## KAgCl3 (#15)
SCAN+rVV10 results
atomic volume: 26.1 Å^3/atom

## B1 tantalum carbide
HSE results
atomic volume: 11.0 Å^3/atom
measured: volume = 11.04 Å³/atom (diffraction)

## ordered Ta1.5Nb0.5O5 (#8)
vdW-DF results
atomic volume: 14.4 Å^3/atom

## C4H9NO2Se (#2)
r²SCAN+D3(BJ) results
atomic volume: 8.8 Å^3/atom

## La3RuSn (#221)
vdW-DF-cx results
atomic volume: 31.5 Å^3/atom

## Ta2ReS4Se2 (#156)
HSE06+D3(BJ) results
remark: doubtful
atomic volume: 18.9 Å^3/atom

## In3S4 (#227), +1% uniaxial strain along [001]
GGA-PBEsol results
atomic volume: 23.7 Å^3/atom
measured: unstrained In3S4 (Fd-3m): volume = 22.02 Å³/atom (diffraction)

## SnCdSSe (#10), -0.8% biaxial strain in the (001) plane
PET-OMAD-S (machine-learned potential) results
atomic volume: 22.8 Å^3/atom

## La6Bi3PSe2 (#12)
GGA-PBEsol results
atomic volume: 31.0 Å^3/atom

## bismuth disulfide (#12)
PET-OMAD-S+D3(BJ) (machine-learned potential) results
atomic volume: 23.7 Å^3/atom

## VTiSi4 (F222)
GGA-PBEsol results
atomic volume: 13.1 Å^3/atom

## C6HCl2N3O6 (C2)
HSE06+D3 results
atomic volume: 13.8 Å^3/atom

## Ti2MnF9 (#164)
CHGNet 0.3.0 (machine-learned potential) results
atomic volume: 16.0 Å^3/atom

## CdTaNO2 (#99)
r²SCAN results
atomic volume: 13.2 Å^3/atom

## TaW2C2 (#166)
r²SCAN results
atomic volume: 12.0 Å^3/atom

## Pd3Si4 (#12)
SevenNet-0 (machine-learned potential) results
atomic volume: 16.2 Å^3/atom